First-principles data

Crystal & Symmetry & System & Theory & Remark & Result & lab value \\
\hline
SrY2Sn9 & P4/mmm, #123 & Hf_Y, 1 of 4 replaced & DFT (r2SCAN) & - & energy of substitution 2.1 eV & - \\
A15 Ti3Ir & Pm-3n & Rh substituting for Ir, 1 in 8 & N12 & - & DOS near E_F (about ±0.4 eV) 1.389 states/eV per atom & - \\
chalcopyrite copper gallium selenide & - & - & PET-MAD-S 1.6+D3(BJ) (machine-learned potential) & - & atomic volume 21 Å³ per atom & volume 21.76 Å³/atom (293 K, diffraction) \\
CaMgAg5 & I-4m2, #119 & (100) face, 10.6-Å-thick slab & PET-OMat-S (machine-learned potential) & - & E_surf 0.8 J/m2 & - \\
Cd5OS4 & I-4m2, #119 & - & SevenNet-0 (machine-learned potential) & - & lowest optical-branch frequency at the BZ center (negative for an imaginary mode) 36.95 cm^-1 & - \\
ordered ZnS0.25Se0.75 & P-43m, #215 & V_Zn^×, periodic cell with 32 atoms & r2SCAN+D4 & doubtful: the moment doesn't fit the electron count, so bands are partly filled on this k-mesh & calculated largest energy gap near the Fermi level 2.044 eV; calculated gap between the highest occupied and lowest unoccupied levels 0.000 eV & - \\
bixbyite indium(III) oxide & Ia-3, #206 & Ca_In (site 1 of 2), 1 of 16 replaced & MS0 & - & calculated largest energy gap near the Fermi level 1.715 eV; calculated gap between the highest occupied and lowest unoccupied levels 0.000 eV & undoped In2O3 (cubic, Ia-3): band gap 2.8 eV (direct) \\
NbPt6In & P4/mmm, #123 & Ta_Nb, 1 of 4 replaced & DFT (r2SCAN) & - & a-axis length 3.997 Å; lattice constant c 7.976 Å; mean distance between the dopant and its 12 nearest neighbours 2.781 Å; relative change in volume per atom -0.021 % & - \\
K3TiCl6 & R-3 & - & hybrid DFT (HSE06) & - & a-axis length 7.691 Å; lattice constant c 17.67 Å; volumetric mass density 2.079 g/cc; nearest-neighbor distance averaged over all atoms 2.651 Å; average distance between K and its 6 nearest neighbours 3.184 Å & - \\
La2IrPd & Fm-3m, #225 & (110) face, 5.0-Å-thick slab & DFT (PBEsol) & - & E_surf 0.7 J/m2 & - \\
Zr3Co2Au & P4/mmm & neutral Zr-on-Co antisite, 24-atom cell, from the pure elements & N12 & doubtful: it includes the strain energy of another functional's geometry & E_f 2.0 eV & - \\
Ca3Ga2O6 & I4/mmm, #139 & (101) face, 3.7-Å-thick slab & DFT (PBEsol) & - & E_surf 0.8 J/m2 & - \\
Rh3Ni2 & I4/mmm, #139 & V_Rh^× (next to 4 Ni and 8 Rh), periodic cell with 25 atoms & hybrid DFT (HSE06) & doubtful: the cells may be in different spin or electronic states, so their differences needn't come from the stated change & DOS near E_F (about ±0.4 eV) 0.954 states/eV per atom & - \\
FrY2F7 & Cmmm, #65 & Y_i^×, periodic cell with 30 atoms & MS-PBEl & - & cell spin magnetic moment 0.999 μB; highest spin moment of any atom 0.416 μB & - \\
Al4NPAs2 & I-42m, #121 & - & DFT (PBEsol) & - & bulk elastic modulus 97 GPa & - \\
CsKNa2Te2 & P-3m1, #164 & - & MACE-MPA-0 (machine-learned potential) & - & lowest optical-branch frequency at the BZ center (negative for an imaginary mode) 38.26 cm^-1 & - \\
SnZn2Sb2 & I4cm, #108 & (100) face, 16.6-Å-thick slab & HISS & doubtful: it includes the strain energy of another functional's geometry & E_surf 0.4 J/m2 & - \\
MgCd3Hg3S7 & P1, #1 & Sb_Hg (site 1 of 3), 1 of 6 replaced & DFT (LDA) & doubtful: it includes the strain energy of another functional's geometry & energy of substitution 1.7 eV & - \\
Sr2Ir3AuGa4 & C222 & Pb substituting for Ga (site 1 of 3), 1 in 12 & BEEF-vdW & - & DOS near E_F (about ±0.4 eV) 0.488 states/eV per atom & - \\
CrHfCN & Cm, #8 & V_Cr^×, 32-atom host supercell, chemical potentials taken from the elemental phases & mBEEF & doubtful: it includes the strain energy of another functional's geometry & E_f 4.6 eV & - \\
MgHfNi4 & F-43m, #216 & V_Hf^×, periodic cell with 24 atoms & DFT (r2SCAN) & - & average nearest-neighbor outward relaxation at the defect site -0.034 Å; largest host-atom relaxation distance 0.414 Å & - \\
In4Ga2P3As3 & Pm, #6 & In_Ga^× (next to 1 As and 3 P), 24-atom host supercell, chemical potentials taken from the elemental phases & BLYP & doubtful: it includes the strain energy of another functional's geometry & E_f 0.5 eV & - \\
Ti2MoAl & P4/mmm, #123 & (110) face, 6.8-Å-thick slab & HSEsol+SOC & doubtful: it includes the strain energy of another functional's geometry & E_surf 2.5 J/m2 & - \\
Ba3Sn2O7 & Cmmm, #65 & Cl_O (site 4 of 4), 1 of 14 replaced & DFT (r2SCAN) & doubtful & b-axis lattice constant 25.43 Å & - \\